First-principles data

Formula, Symmetry, Functional, High-frequency dielectric constant (HSE06), measured
tenorite (CuO), -, "HSE06, on the structure from r2SCAN+U", 5.21, "electronic permittivity 6.45 (polycrystal, ellipsometry)"
KNb(BO₃)₂, R-3, "HSE06, on the structure from r2SCAN", 3.23, -
BaSn₃S₄, R3, "HSE06, on the structure from r2SCAN+rVV10", 7.30, -
MoPo₂, P6₃/mmc, "HSE06, on the structure from r2SCAN+D4", 16.88, -
Sn₂SiS₄, P2₁, "HSE06, on the structure from r2SCAN+rVV10", 7.20, -
Li₂WO₄, P2/c, "HSE06, on the structure from r2SCAN", 3.54, -
MoTeSe, Pm, "HSE06, on the structure from r2SCAN+rVV10", 13.56, -
K₂SrV₄O₁₂, P4/nbm, "HSE06, on the structure from r2SCAN", 2.95, -